DFT results

| Compound | Space group | System | measured | Functional | Result |
|---|---|---|---|---|---|
| In3AlS6 | Cm | at 2 GPa | - | r2SCAN+D3(BJ) | lowest zone-centre optic mode frequency (negative when imaginary) -28.48 cm⁻¹ |
| GaCl2I | #2 | 0.5 GPa | - | HSE06+D3 | lowest zone-centre optic mode frequency (negative when imaginary) 36.31 cm⁻¹ |
| Pt9Al2Sn intermetallic | #164 | - | - | HISS | lowest zone-centre optic mode frequency (negative when imaginary) 52.46 cm⁻¹ |
| Fr2RbH3 (francium rubidium hydride) | #139 | - | - | r2SCAN+D3(BJ)-ATM | lowest zone-centre optic mode frequency (negative when imaginary) 23.58 cm⁻¹; average electronic part of the relative permittivity 3.070; directionally averaged long-wavelength refractive index 1.752; signed birefringence (nε − nω) -0.013 |
| In2Ga2AlN5 (indium gallium aluminum nitride) | #44 | - | - | r2SCAN | lowest zone-centre optic mode frequency (negative when imaginary) 93.16 cm⁻¹; mean phonon thermal conductivity κph at a temperature of 300 K 46.76 W/(m·K); average lattice thermal conductivity of the isotopically pure crystal at room temperature 48.05 W/(m·K) |
| LiCdPO4 | #82 | - | - | MACE-MPA-0+D3(BJ) (machine-learned potential) | lowest zone-centre optic mode frequency (negative when imaginary) 128.6 cm⁻¹ |
| α-PbO2-type germania | - | +3% shear, axes [010] and [100] | unstrained GeO2 (P42/mnm): electronic permittivity = 4.4 (along c); unstrained GeO2 (phase not stated): refractive index = 1.708 (at 589 nm, 4-coordinate polymorph) | r2SCAN+D3(BJ)-ATM | lowest zone-centre optic mode frequency (negative when imaginary) 198.5 cm⁻¹; average electronic part of the relative permittivity 4.090; directionally averaged long-wavelength refractive index 2.022 |
| Al4P3As | #115 | +2% biaxial strain parallel to (001) | - | GFN1-xTB (tight binding) | lowest zone-centre optic mode frequency (negative when imaginary) 79.32 cm⁻¹ |
| SrScInSnO6 | #146 | - | - | PBEsol | lowest zone-centre optic mode frequency (negative when imaginary) 120.5 cm⁻¹; average electronic part of the relative permittivity 4.487; directionally averaged long-wavelength refractive index 2.118; signed birefringence (nε − nω) -0.076 |
| HfPdCuSn intermetallic | #216 | - | - | LDA | lowest zone-centre optic mode frequency (negative when imaginary) 124.9 cm⁻¹ |
| Mg2WAu3 intermetallic | #123 | - | - | PBEsol | lowest zone-centre optic mode frequency (negative when imaginary) 52.00 cm⁻¹ |
| RbAlSi (rubidium aluminum silicide) | #187 | at the lattice parameters of CsAlSi | - | r2SCAN | lowest zone-centre optic mode frequency (negative when imaginary) 64.70 cm⁻¹ |
| InTeS | Cmcm | at 1.5 GPa | - | PBEsol | lowest zone-centre optic mode frequency (negative when imaginary) -53.02 cm⁻¹ |
| Mo2Co2PtNi intermetallic | #123 | - | - | HSE06 | lowest zone-centre optic mode frequency (negative when imaginary) 57.96 cm⁻¹ |
| Mg2Al2S2Se3 | #164 | - | - | rVV10 | lowest zone-centre optic mode frequency (negative when imaginary) 38.28 cm⁻¹ |
| In2GaAsBi2 | #119 | - | - | PET-MAD-S 1.6 (machine-learned potential) | lowest zone-centre optic mode frequency (negative when imaginary) 37.60 cm⁻¹ |
| SrCuSeF | P4/nmm | -2% uniaxial strain along [110] | - | r2SCAN | lowest zone-centre optic mode frequency (negative when imaginary) 41.81 cm⁻¹ |
| In3BN2P2 | #115 | -0.75% biaxial strain parallel to (001) | - | PET-OMAD-S (machine-learned potential) | lowest zone-centre optic mode frequency (negative when imaginary) 72.71 cm⁻¹ |
| BaCaZnAs2 (barium calcium zinc arsenide) | #36 | - | - | PET-OMat-S (machine-learned potential) | lowest zone-centre optic mode frequency (negative when imaginary) 61.89 cm⁻¹; mean phonon thermal conductivity κph at a temperature of 300 K 1.643 W/(m·K); average lattice thermal conductivity of the isotopically pure crystal at room temperature 1.651 W/(m·K) |
| VSi (vanadium silicide) | #62 | at the lattice parameters of TiSi | - | PBEsol | lowest zone-centre optic mode frequency (negative when imaginary) 129.6 cm⁻¹ |
| LiRhS2 (lithium rhodium sulfide) | #164 | - | - | r2SCAN+D3(BJ)-ATM | lowest zone-centre optic mode frequency (negative when imaginary) 191.4 cm⁻¹ |
| ZrTi3N2 | Imma | - | - | r2SCAN | lowest zone-centre optic mode frequency (negative when imaginary) 68.77 cm⁻¹ |
| LaCu2Ag3 | P6/mmm | - | - | PBEsol | lowest zone-centre optic mode frequency (negative when imaginary) 53.47 cm⁻¹; phonon resistivity ρph perpendicular to c at room temperature 40.57 μΩ cm; 300 K lattice-scattering resistivity along c 15.59 μΩ cm; dimensionless electron–phonon coupling λel-ph 0.470; electronic mean free path at room temperature 4.850 nm |
| MoAgPt | I4mm | - | - | PBEsol | lowest zone-centre optic mode frequency (negative when imaginary) 104.1 cm⁻¹; phonon resistivity ρph perpendicular to c at room temperature 14.80 μΩ cm; 300 K lattice-scattering resistivity along c 17.21 μΩ cm; dimensionless electron–phonon coupling λel-ph 0.418; electronic mean free path at room temperature 8.109 nm |